{"compound": "W2Sn2SeTe7", "space_group": "No. 6", "method": "optB88-vdW", "volume [Å³ per atom]": 30.6}
{"compound": "hcp Rh", "space_group": "P63/mmc", "method": "PBE", "volume [Å³ per atom]": 14.1, "observed": "Rh (Fm-3m): volume 13.75 Å³/atom (diffraction)"}
{"compound": "GeBi2Te4", "space_group": "No. 160", "system": "+3% biaxial strain in the (0001) plane", "method": "rVV10", "volume [Å³ per atom]": 35.1, "observed": "unstrained GeBi2Te4 (R-3m): volume 29.61 Å³/atom (diffraction)"}
{"compound": "Sr2HfZrO6", "space_group": "No. 225", "method": "PBEsol", "volume [Å³ per atom]": 13.9}
{"compound": "FePtNi", "space_group": "No. 156", "method": "PET-OMat-S (machine-learned potential)", "volume [Å³ per atom]": 13.1}
{"compound": "aluminium orthovanadate", "space_group": "No. 119", "method": "PBE", "volume [Å³ per atom]": 10.4}
{"compound": "IrAg", "space_group": "No. 187", "method": "PBE", "volume [Å³ per atom]": 15.9}
{"compound": "In3BAs4", "space_group": "No. 6", "system": "+4.5% uniaxial strain along [010]", "method": "PBE", "volume [Å³ per atom]": 25.7}
{"compound": "SnGe2N4", "space_group": "No. 74", "system": "-1% biaxial strain in the (001) plane", "method": "r²SCAN+rVV10", "volume [Å³ per atom]": 10.8}
{"compound": "InB3N2As2", "space_group": "No. 160", "method": "PBEsol", "volume [Å³ per atom]": 12.3}
{"compound": "SnSi4C5", "space_group": "I-4", "method": "PBEsol", "volume [Å³ per atom]": 11.3}
{"compound": "RuWMo2", "space_group": "No. 225", "method": "PBE", "volume [Å³ per atom]": 15.5}
{"compound": "Nb2SiC", "space_group": "P4/mmm", "method": "PBE", "volume [Å³ per atom]": 14.2}
{"compound": "Si5Ge3", "space_group": "No. 215", "system": "at 2 GPa", "method": "PBE+D3(BJ)", "volume [Å³ per atom]": 20.6}
{"compound": "In2CrO6", "space_group": "No. 162", "system": "+3% uniaxial strain along [0001]", "method": "PBEsol", "volume [Å³ per atom]": 11.3}
{"compound": "CrFeCo2N4", "space_group": "No. 8", "method": "r2SCAN", "volume [Å³ per atom]": 9.6}
{"compound": "Ge2Si3", "space_group": "R3m", "system": "+2.4% biaxial strain in the (0001) plane", "method": "MACE-MPA-0 (machine-learned potential)", "volume [Å³ per atom]": 22.3}
{"compound": "ZrCo2", "space_group": "No. 227", "method": "PET-OMat-S (machine-learned potential)", "volume [Å³ per atom]": 13.7, "observed": "volume 13.89 Å³/atom (diffraction)"}
{"compound": "C3Si2", "space_group": "No. 160", "method": "MEAM (force field)", "volume [Å³ per atom]": 8.8}
{"compound": "Fe2PtNi5", "space_group": "P4/mmm", "system": "+1% uniaxial strain along [001]", "method": "EAM (force field)", "volume [Å³ per atom]": 11.3}
{"compound": "SnSi2", "space_group": "P3m1", "method": "PBE", "volume [Å³ per atom]": 25.3}
{"compound": "TiTaWCo9", "space_group": "No. 156", "system": "+1.2% uniaxial strain along [0001]", "method": "PET-OMat-S (machine-learned potential)", "volume [Å³ per atom]": 11.8}
{"compound": "Nb4AlC3", "space_group": "No. 194", "system": "-1.5% uniaxial strain along [1-100]", "method": "PBEsol", "volume [Å³ per atom]": 12.6}
{"compound": "NbNi4", "space_group": "No. 87", "method": "PBEsol", "volume [Å³ per atom]": 11.6}
{"compound": "Nb4CP3", "space_group": "No. 156", "method": "r2SCAN", "volume [Å³ per atom]": 14.9}
{"compound": "PbSiGe2", "space_group": "No. 115", "system": "+2.4% uniaxial strain along [100]", "method": "LDA", "volume [Å³ per atom]": 24.8}
{"compound": "WCu", "space_group": "No. 166", "method": "PET-OMat-S (machine-learned potential)", "volume [Å³ per atom]": 14.4}
{"compound": "Pb2BiTaO6", "space_group": "No. 123", "method": "PBE", "volume [Å³ per atom]": 15.7}
{"compound": "FeCoPdNi", "space_group": "No. 47", "system": "-1.5% uniaxial strain along [010]", "method": "EAM (force field)", "volume [Å³ per atom]": 12.3}
{"compound": "tetragonal CsAuBr3 perovskite", "space_group": "No. 139", "method": "PET-OMat-S (machine-learned potential)", "volume [Å³ per atom]": 37.4}
{"compound": "Li3Cd", "space_group": "Fm-3m", "method": "PBEsol", "volume [Å³ per atom]": 17.7}
{"compound": "titanium monosilicide", "space_group": "No. 65", "method": "PBE", "volume [Å³ per atom]": 14.6}